Calculated properties

Calculations on a 2D sheet of CdI2-type MgI₂ (P3̄m1) (3-layer stack) with DFT-LDA yield a conduction band minimum below the vacuum level of 3.13 eV.

With DFT (PBE), we obtain for the (100) surface of NaLaCd4P4 (P2/m) (7.0 Å film) a conduction band minimum below the vacuum level of 3.20 eV.

With DFT-LDA, we obtain for a 2D sheet of Ga₃SeS₂ a conduction band minimum below the vacuum level of 3.71 eV.

With HSE06@PBE, we obtain for 4H-SiC (101̄0) (10.7 Å layer with hydrogen surface passivation) a conduction band minimum below the vacuum level of 2.00 eV.

With DFT (PBEsol), we obtain for ZnZrO₃ (112̄0) (R3c) (slab thickness = 7.9 Å) a conduction band minimum below the vacuum level of 3.27 eV.

Calculations on Si₂CN₄ (100) (Aea2) (slab thickness = 5.5 Å) with PBE0@PBE yield a conduction band minimum below the vacuum level of 2.01 eV.

Calculations on a 2D sheet of 2H-WTe₂ (P6₃/mmc) (3-layer stack) with rev-vdW-DF2 yield a conduction band minimum below the vacuum level of 3.92 eV.

Calculations on the (11-20) surface of GaAlN2 (R3m) (6.3 Å film) with HSE06@PBE yield a conduction band minimum below the vacuum level of 3.35 eV.

Calculations on a 2D sheet of ordered GaTe₀.₅Se₀.₅ (R3m) (2-layer stack) with PBEsol+D3(BJ)+SOC (remark: doubtful) yield a conduction band minimum below the vacuum level of 4.56 eV.

In the lab, the (110) surface of ZnSe (F-43m) shows an electron affinity of 4.12 eV ((110) face, photoemission ionisation energy minus band gap). Calculations on cubic ZnSe (110) (slab thickness = 17.9 Å) with DFT (PBE) yield a conduction band minimum below the vacuum level of 3.93 eV.

With optB86b-vdW, we obtain for a 2D sheet of InS (P6₃/mmc) (3-layer stack) a conduction band minimum below the vacuum level of 4.96 eV.

With DFT (PBE), we obtain for a sheet of InGaS2 a conduction band minimum below the vacuum level of 4.46 eV.

Calculations on a 2D sheet of WSSe (R3m) (4-layer stack) with MS2 (remark: doubtful) yield a conduction band minimum below the vacuum level of 5.74 eV.

With DFT (PBEsol), we obtain for Ga₂Al₂N₃As (010) (Cm) (slab thickness = 6.8 Å) a conduction band minimum below the vacuum level of 3.86 eV.

Calculations on InAl₂As₂Sb (100) (Imm2) (slab thickness = 8.4 Å) with r2SCAN+D3(BJ) yield a conduction band minimum below the vacuum level of 4.01 eV.

With HSE06@PBE, we obtain for ZnSnO₃ (100) (C2/m) (slab thickness = 6.3 Å) a conduction band minimum below the vacuum level of 5.37 eV.

Calculations on ScInAlN₃ (112̄0) (P3m1) (slab thickness = 9.4 Å) with DFT (PBE) yield a conduction band minimum below the vacuum level of 3.56 eV.

Calculations on chalcopyrite MgSiN₂ (110) (slab thickness = 8.2 Å) with PW91 yield a conduction band minimum below the vacuum level of 2.84 eV.

With DFT (PBEsol), we obtain for ZnSO₄ (100) (I4̄) (slab thickness = 10.0 Å) a conduction band minimum below the vacuum level of 4.09 eV.

Calculations on a 2D sheet of VReSe₄ with DFT (PBE) yield a conduction band minimum below the vacuum level of 4.15 eV.

With DFT (PBEsol), we obtain for TiSiC₂ (101̄0) (P6₃mc) (slab thickness = 14.0 Å) a conduction band minimum below the vacuum level of 4.38 eV.

With DFT (PBE), we obtain for B₂NP (112̄0) (R3m) (slab thickness = 8.7 Å) a conduction band minimum below the vacuum level of 4.59 eV.

Experiment gives HfO2 (phase not stated) an electron affinity of 2.5 eV. Calculations on the (100) surface of HfO2 (P42/nmc) (5.3 Å film) with HSE06@PBE yield a conduction band minimum below the vacuum level of 1.58 eV.

With DFT (PBEsol), we obtain for YScInN₃ (110) (I4mm) (slab thickness = 7.0 Å) a conduction band minimum below the vacuum level of 2.85 eV.